| crystal | symmetry | case | method | volume [Å3/atom] | measured |
|---|---|---|---|---|---|
| Ti2Pt2GeSi | R3m | -2% biaxial strain in the (0001) plane | MACE-MPA-0 (machine-learned potential) | 17.2 | - |
| vacancy-ordered double perovskite Cs2TeBr6 | Fm-3m | - | PET-OMat-S (machine-learned potential) | 40.8 | volume 35.71 Å³/atom (diffraction) |